First-principles data

We ran PBEsol on MnRh (space group Pm-3m) (+1% biaxial strain in the (001) plane) and found that its atomic volume is 13.4 Å3/atom. Experiment gives unstrained MnRh (Pm-3m) a volume of 14.20 Å³/atom (diffraction).
We ran PET-OMAD-S (machine-learned potential) on TiMo7 (space group P2/m) and found that its atomic volume is 15.3 Å3/atom.
When lanthanum copper oxytelluride (space group P4/nmm) is calculated with r²SCAN, the atomic volume is 20.4 Å3/atom.
We ran rVV10 on Ge2Ga2Te5 (space group P-3m1) and found that its atomic volume is 28.5 Å3/atom.